[PBE+D3(BJ)] body-centered cubic Na: volume per atom = 35 Å3/atom [measured: volume = 37.71 Å³/atom (5 K, diffraction)]
[PET-MAD-S 1.6 (machine-learned potential)] tetragonal NbTiSr₂O₆ [P4/mmm]: volume per atom = 13 Å3/atom